AMSET (r²SCAN's bands fitted to HSE06's, with spin-orbit coupling) predicts that LiH (P63/mmc) (temperature: 600, bands: hse06, carriers: holes, doping: 20) has an AMSET-calculated hole mobility μ_h at 600 K of 13 cm2/V·s, a second-best-axis μ_p at 600 K computed with AMSET of 8 cm2/V·s, a hole POP scattering rate at 600 K (undoped crystal) of 90.5 per ps, a mobility with 10²⁰ holes per cm³ at 600 K by AMSET of 13 cm²/(V s), a conductivity with 10²⁰ holes per cm³ at 600 K by AMSET of 210 S/cm and a Seebeck coefficient with 10²⁰ holes per cm³ at 600 K by AMSET of 303 μV/K.

r²SCAN predicts that Ta2CuH3 (P4/nmm) has a minimum optical vibrational frequency of 63 cm⁻¹, a highest Γ-point phonon frequency without LO–TO splitting of 1416 cm⁻¹ and a frequency of H vibrating in phase with its periodic images of 1270 cm⁻¹.

r²SCAN+rVV10 predicts that Tl2SnBr2F4 (C2/m) has a ρ of 6.31 g cm⁻³, an E_hull (compound itself excluded from the hull) of 37 meV/atom and an atomisation energy per atom of 3.56 eV per atom.

r²SCAN+rVV10 gives Li6HgBi (P4/mmm) a heat of formation of -0.42 eV per atom.

r²SCAN, averaged at 300 K predicts that La2ZnSnO6 (R-3) has a ⟨m_h*⟩ of 1.31 m₀.

PBEsol predicts that MgAl6Te2 (P-4m2) has a ρ of 3.67 g cm⁻³ and a total DOS at the Fermi energy of 0.33 per eV per atom.

r²SCAN gives tetragonal GeO2 a ρ of 6.17 g cm⁻³. In experiments on it, the density is 6.24 g/cm³ (tetragonal).

r²SCAN gives ErYbMg2 (P4/mmm) (remark: 4f levels left out) a calculated band-gap energy of 0.00 eV.

r²SCAN+rVV10 predicts that NaPb6Sn (Fm-3m) has a ρ of 9.85 g cm⁻³, an E_hull (compound itself excluded from the hull) of 24 meV/atom, an atomisation energy per atom of 2.95 eV per atom and a total DOS at the Fermi energy of 0.46 per eV per atom.

Boltzmann equation in PET-MAD, on a structure that the potential relaxed and DFT didn't gives Li2BeSiO4 (I-42m) (temperature: 300) an average κ_L at 300 K (MLIP, BTE) of 52.93 W/(m·K), a maximum directional lattice thermal conductivity κ_lat at T = 300 K (BTE with MLIP force constants) of 66.23 W/(m·K), a lattice thermal conductivity along the least conductive direction at 300 K (BTE, machine-learned potential) of 26.33 W/(m·K), a MLIP-based Boltzmann-transport lattice thermal conductivity anisotropy (highest/lowest direction) at 300 K of 2.52, an isotopically pure mean κ_L at 300 K (MLIP, BTE) of 55.14 W/(m·K) and an average fractional linewidth Γ/ω at T = 300 K from the phonon BTE with an ML potential of 0.5 %.

r²SCAN predicts that NbO2F (Pma2) has a net magnetic moment μ of 0.00 μB/atom.

a calculation of effective masses (r²SCAN on HSE06+D3's structure, without spin-orbit coupling) gives CaMn2P2 (P-3m1) a minimum directional electron effective mass of 0.93 m₀, an electron effective mass in the heaviest direction of 1.17 m₀, an electron DOS mass of 3.44 m₀, a CB to CB+1 separation ΔE at the CBM k-point of 1.11 eV, a minimum energy separation to the next conduction band for states near the CBM of 0.94 eV and an absolute CBM offset between spin channels of 0.00 eV.

r²SCAN gives Sn4SbSe3 (Pm-3m) a ρ of 6.28 g cm⁻³, an atomisation energy per atom of 3.17 eV per atom and a total DOS at the Fermi energy of 0.447 per eV per atom.

r²SCAN predicts that LuPd2Au (P4/mmm) has a ρ(300 K) for 8 nm × 8 nm wire from r2SCAN of 23.5 μΩ·cm.

r²SCAN+rVV10 predicts that PdPtSe4 (C2/m) has a largest plasma energy ħω_p along any direction of 3.24 eV.

r²SCAN gives YIr5 (P6/mmm) a ρ of 16.91 g cm⁻³, an E_hull (compound itself excluded from the hull) of 135 meV/atom, an atomisation energy per atom of 6.92 eV per atom and a total DOS at the Fermi energy of 1.20 per eV per atom.

r²SCAN+rVV10 gives Cs2CdO2 (I4/mmm) a ρ of 4.98 g cm⁻³, an E_hull (compound itself excluded from the hull) of 65 meV/atom and an atomisation energy per atom of 2.95 eV per atom.

r²SCAN predicts that NiP8 (P1) has an optical dielectric constant of 19.13, a minimum optical vibrational frequency of 102 cm⁻¹, a highest Γ-point phonon frequency including LO–TO splitting of 479 cm⁻¹, a maximum principal refractive index n_max of 4.77 and a mean Born effective charge Z* of nickel of -2.18 e.

linear response in PBEsol predicts that LiPdSb (F-43m) has an electron-phonon interaction constant λ of 0.53.

PBE predicts that PtB (P-3m1) has a volume of 11.8 Å³/atom. In the lab, PtB (P63/mmc) shows a volume of 9.91 Å³/atom (diffraction).

r²SCAN gives Th2CO2 (P-3m1) a heat of formation of -2.64 eV per atom.

r²SCAN predicts that Bi(CO3)F (P-6m2) has a net magnetic moment μ of 0.00 μB/atom.

r²SCAN gives Ti4Mo3Zn (R-3m) a ρ of 7.11 g cm⁻³, an atomisation energy per atom of 4.66 eV per atom and a total DOS at the Fermi energy of 0.808 per eV per atom.

r²SCAN+rVV10 predicts that K2AgAuTe2 (P2/m) has a min ω_opt(Γ) of 39 cm⁻¹ and a highest Γ-point phonon frequency including LO–TO splitting of 222 cm⁻¹.